Computed values

In5Te6 in C2/m, -1.5% biaxial strain in the (010) plane
functional: r²SCAN
lattice constant a: 7.373 Å
lattice constant b: 13.09 Å
lattice constant c: 7.394 Å
density: 6.618 g/cm³
mean distance to the nearest neighbour: 2.998 Å
shortest distance from Te to its first shell of neighbours: 2.990 Å

W6Mo in C2/m, at 3 GPa
functional: r²SCAN
lattice constant a: 18.17 Å
lattice constant b: 4.467 Å
lattice constant c: 2.738 Å
density: 18.02 g/cm³
mean distance to the nearest neighbour: 2.735 Å
shortest distance from W to its first shell of neighbours: 2.734 Å

NbZrC2 in P-6m2, at 5 GPa
functional: r²SCAN
lattice constant a: 3.202 Å
lattice constant c: 5.330 Å
density: 7.302 g/cm³
mean distance to the nearest neighbour: 2.259 Å
mean distance from the Zr site to its 6 nearest neighbours: 2.321 Å

Ni3O4 in Cmmm, (001) in-plane biaxial strain of +1.5%
functional: r²SCAN
lattice constant a: 5.918 Å
lattice constant b: 8.008 Å
lattice constant c: 2.823 Å
density: 5.959 g/cm³
mean distance to the nearest neighbour: 1.921 Å
shortest distance from O to its first shell of neighbours: 1.879 Å

In3NiAg4 in P2/m, (100) in-plane biaxial strain of +2%
functional: r²SCAN
lattice constant a: 4.624 Å
lattice constant b: 3.453 Å
lattice constant c: 9.588 Å
density: 9.184 g/cm³
mean distance to the nearest neighbour: 2.777 Å
shortest distance from Ag to its first shell of neighbours: 2.869 Å

AuMgP in P63/mmc, at 4 GPa
functional: r²SCAN
lattice constant a: 4.136 Å
lattice constant c: 7.026 Å
density: 8.049 g/cm³
mean distance to the nearest neighbour: 2.580 Å
shortest distance from Au to its first shell of neighbours: 2.388 Å
longest distance from Au to its first shell of neighbours: 2.388 Å

HgPb4SeTe4 in I4mm
functional: r²SCAN
lattice constant a: 4.497 Å
lattice constant c: 32.51 Å
density: 8.176 g/cm³
mean distance to the nearest neighbour: 3.099 Å

SeOH2 in Pca21, at 4.5 GPa
functional: HSE06+D3
lattice constant a: 4.090 Å
lattice constant b: 6.671 Å
lattice constant c: 6.113 Å
density: 3.863 g/cm³
mean distance to the nearest neighbour: 1.235 Å
shortest distance from Se to its first shell of neighbours: 1.481 Å

Ca2LaSbO6 in P21/c
functional: r²SCAN
lattice constant a: 5.680 Å
lattice constant b: 5.985 Å
lattice constant c: 9.998 Å
density: 5.169 g/cm³
mean distance to the nearest neighbour: 2.101 Å
β of the conventional cell: 124.3 °

InSb4Te7 in P-3m1
functional: r2SCAN+rVV10
lattice constant a: 4.295 Å
lattice constant c: 24.24 Å
density: 6.410 g/cm³
mean distance to the nearest neighbour: 3.040 Å

C28H16S2 in P21/c, at 6 GPa
functional: r2SCAN+D3(BJ)
lattice constant a: 11.72 Å
lattice constant b: 4.346 Å
lattice constant c: 15.21 Å
density: 1.871 g/cm³
mean distance to the nearest neighbour: 1.186 Å
shortest distance from S to its first shell of neighbours: 1.729 Å
lab value: C28H16S2 (P21/c): a = 12.339, b = 4.748, c = 16.949 Å (single crystal, 113 K, single-crystal X-ray diffraction, on the paper's own axes)

C12H4I4O2S4 in P-1, (100) in-plane biaxial strain of +1%
functional: r2SCAN+rVV10
lattice constant a: 6.837 Å
lattice constant b: 7.525 Å
lattice constant c: 9.842 Å
density: 3.098 g/cm³
mean distance to the nearest neighbour: 1.426 Å
strain normal to the (100) plane: -0.661 %
lab value: C12H4I4O2S4 (P-1): a = 7.1, b = 7.729, c = 9.751 Å (single crystal, 300 K, synchrotron single-crystal X-ray diffraction, on the paper's own axes)

BiBa2I in R-3m
functional: HSE06
lattice constant a: 5.131 Å
lattice constant c: 24.94 Å
density: 5.349 g/cm³
mean distance to the nearest neighbour: 3.550 Å

Rb2Pt3S4 in Fmmm, -3% biaxial strain in the (001) plane
functional: GGA-PBEsol
lattice constant a: 6.190 Å
lattice constant b: 10.52 Å
lattice constant c: 13.27 Å
density: 6.799 g/cm³
mean distance to the nearest neighbour: 2.599 Å
shortest distance from Rb to its first shell of neighbours: 3.528 Å
lab value: Rb2Pt3S4 (Fmmm): a = 6.39, b = 10.84, c = 13.3 Å (diffraction, on the paper's own axes)

PtMn2Sc3Ge3 in Amm2, ferromagnetic
functional: r²SCAN
lattice constant a: 3.989 Å
lattice constant b: 11.75 Å
lattice constant c: 6.650 Å
density: 7.010 g/cm³
mean distance to the nearest neighbour: 2.651 Å

Ti3Hf2CN4 in I4mm, (110) in-plane biaxial strain of -1%
functional: GGA-PBEsol
lattice constant a: 3.074 Å
lattice constant c: 21.62 Å
density: 9.243 g/cm³
mean distance to the nearest neighbour: 2.093 Å
shortest distance from C to its first shell of neighbours: 2.073 Å
longest distance from C to its first shell of neighbours: 2.189 Å

AlGa6P3As4 in Imm2
functional: r²SCAN
lattice constant a: 3.945 Å
lattice constant b: 3.945 Å
lattice constant c: 38.99 Å
density: 4.586 g/cm³
mean distance to the nearest neighbour: 2.406 Å

ScSbSeTe2 in R-3m
functional: r2SCAN+D3(BJ)
lattice constant a: 4.086 Å
lattice constant c: 60.49 Å
density: 5.706 g/cm³
mean distance to the nearest neighbour: 2.903 Å

MnAgF6 in R-3
functional: r²SCAN
remark: doubtful
lattice constant a: 4.981 Å
lattice constant c: 14.01 Å
mean distance from the Mn site to its 6 nearest neighbours: 1.817 Å

C10H8N2S2 in P21/c, at 1 GPa
functional: HSE06+D3
lattice constant a: 8.102 Å
lattice constant b: 6.391 Å
lattice constant c: 9.353 Å
density: 1.637 g/cm³
mean distance to the nearest neighbour: 1.235 Å
shortest distance from S to its first shell of neighbours: 1.716 Å

CuPt4Ni3 in P4/mmm, at 5 GPa
functional: GGA-PBEsol
lattice constant a: 2.680 Å
lattice constant c: 14.14 Å
density: 16.67 g/cm³
mean distance to the nearest neighbour: 2.585 Å
shortest distance from Ni to its first shell of neighbours: 2.575 Å
longest distance from Ni to its first shell of neighbours: 2.680 Å

Co3V in Pm-3m, (111) in-plane biaxial strain of +2%
functional: r²SCAN
lattice constant a: 3.513 Å
density: 8.726 g/cm³
mean distance to the nearest neighbour: 2.460 Å
shortest distance from Co to its first shell of neighbours: 2.460 Å
longest distance from Co to its first shell of neighbours: 2.508 Å
strain normal to the (111) plane: -0.908 %
lab value: unstrained Co3V (Pm-3m): a = 3.564 Å (polycrystal, X-ray diffraction)

Al2Ga2AgCu3Te8 in C2, (001) in-plane biaxial strain of -0.8%
functional: HSE06
lattice constant a: 8.510 Å
lattice constant b: 12.33 Å
lattice constant c: 8.631 Å
density: 5.549 g/cm³
mean distance to the nearest neighbour: 2.608 Å
shortest distance from Te to its first shell of neighbours: 2.569 Å

Sb2RuFeO6 in Cm, uniaxially strained by -4.5% along [100]
functional: r²SCAN
lattice constant a: 5.543 Å
lattice constant b: 5.768 Å
lattice constant c: 8.209 Å
density: 6.286 g/cm³
mean distance to the nearest neighbour: 1.984 Å
shortest distance from Ru to its first shell of neighbours: 2.007 Å

PtNbHfS6 in P3m1, uniaxially strained by -1% along [11-20]
functional: r2SCAN+D3(BJ)
lattice constant a: 3.511 Å
lattice constant c: 17.01 Å
density: 6.064 g/cm³
mean distance to the nearest neighbour: 2.459 Å
shortest distance from Hf to its first shell of neighbours: 2.505 Å
longest distance from Hf to its first shell of neighbours: 2.514 Å

C2H6Zn in P21/c, at 2 GPa
functional: HSE06+D3
lattice constant a: 6.699 Å
lattice constant b: 7.079 Å
lattice constant c: 7.302 Å
density: 2.090 g/cm³
mean distance to the nearest neighbour: 1.184 Å
shortest distance from H to its first shell of neighbours: 1.088 Å

Al3As2Sb in Immm
functional: r²SCAN
lattice constant a: 3.720 Å
lattice constant b: 5.453 Å
lattice constant c: 11.82 Å
density: 4.885 g/cm³
mean distance to the nearest neighbour: 2.600 Å

BaCa2Cu2Ga2 in R-3m
functional: r²SCAN
lattice constant a: 4.387 Å
density: 4.289 g/cm³
mean distance to the nearest neighbour: 2.817 Å

L12 TiIr3 in Pm-3m, at 2 GPa
functional: r²SCAN
lattice constant a: 3.843 Å
density: 18.27 g/cm³
mean distance to the nearest neighbour: 2.717 Å
lab value: TiIr3 (AuCu3 type, Pm-3m) at ambient pressure: a = 3.858 Å

USi3 in Pm-3m
functional: GGA-PBEsol
lattice constant a: 3.985 Å
density: 8.458 g/cm³
mean distance to the nearest neighbour: 2.818 Å
lab value: a = 4.035 Å (Cu3Au type), density = 8.12 g/cm³ (X-ray)

Ta2Co in I4/mcm, +1.6% uniaxial strain along [001]
functional: r²SCAN
lattice constant a: 6.058 Å
lattice constant c: 5.049 Å
density: 15.08 g/cm³
mean distance to the nearest neighbour: 2.574 Å
shortest distance from Ta to its first shell of neighbours: 2.598 Å
longest distance from Ta to its first shell of neighbours: 3.212 Å
lab value: unstrained Ta2Co (I4/mcm): a = 6.116, c = 4.969 Å (diffraction)

Ga4Se3S in P1, Cm order with 39% unlike pairs
functional: HSE06+D3
lattice constant a: 3.718 Å
lattice constant b: 6.439 Å
lattice constant c: 8.419 Å
density: 4.667 g/cm³
mean distance to the nearest neighbour: 2.411 Å